First-principles data

crystal; space group; functional; volume [Å³ per atom]; measured
monoclinic MnVO3; Cc; r2SCAN; 10; -
Mn7O12; P-1; r2SCAN+U; 11; -
rhombohedral TlScS2; R3m; HSE06; 23; -
Rb2LiYF6; Fm-3m; HSE06; 16; -
hexagonal Nb2Rh6B; P6_3mc; r2SCAN; 14; -
BaCaCuHgO4; P4mm; r2SCAN; 17; -
tetragonal Lu5Ni2Sb; I4/mcm; r2SCAN; 22; -
Sr2ScReO6; P21/c; r2SCAN; 13; -
orthorhombic Ba2CdAs2; Cmc2_1; PBE; 33; volume 32.18 Å³/atom (150 K, diffraction)
monoclinic CsReBr2Cl2; C2/c; r2SCAN+rVV10; 30; -
LuCu5S4; C2/c; PBE; 17; -
brownmillerite Ca2Cr2O5; -; r2SCAN+U+rVV10; 12; -